DFT results

At the GW (G0W0 from PBE) level, PbTiO3 (R3m) (cell parameters taken from BaTiO3) shows a theoretical smallest direct gap of 4.336 eV.
According to r2SCAN, LaCuSTe (P21/c) (-0.75% (010) biaxial strain) has a theoretical smallest direct gap of 0.676 eV.
At the r2SCAN level, HfTiO4 (P-4m2) shows a theoretical smallest direct gap of 2.785 eV.
According to HSE06@PBE, LaKO2 (P63/mmc) (at 1 GPa) has a theoretical smallest direct gap of 2.795 eV.
According to RPBE, ordered Cd0.25Zn0.75O (Cm) has a theoretical smallest direct gap of 0.416 eV. In the lab, Cd0.25Zn0.75O (alloy, P63mc) shows a band gap of 2.46 eV (film, near-band-edge luminescence).
At the GW (G0W0 from PBE) level, In2GaAlS6 (R3) (at a pressure of 2 GPa) shows a theoretical smallest direct gap of 1.763 eV.
According to PBE, ordered Cd0.5Zn0.5O (P3m1) (-2.4% (0001) biaxial strain) (remark: doubtful: the gap is so narrow that the bands may be crossed or inverted) has a theoretical smallest direct gap of 0.020 eV.
According to HSE06, YSc4AlN6 (C2) has a theoretical smallest direct gap of 2.205 eV.
According to HSE06@PBE, InAl5As6 (P3m1) has a theoretical smallest direct gap of 1.841 eV.
According to GW (G0W0 from PBEsol), InGaAl2Se6 (R3) (-1% axial strain in the [11-20] direction) (remark: doubtful: the step to a band edge, which was taken from another method's bands, may not hold here) has a theoretical smallest direct gap of 0.989 eV.
According to LDA, a two-dimensional crystal of Bi2Se2Te (under an in-plane biaxial strain of -0.8%) has a theoretical smallest direct gap of 1.254 eV.
At the LDA level, hexagonal La2O3 (P-3m1) (strained +4.5% in shear between [1-100] and [11-20]) shows a theoretical smallest direct gap of 3.851 eV. Measurements on La2O3 (C-form, Ia-3) find an optical gap of 5.6 eV (film, onset of strong absorption, UV absorption edge).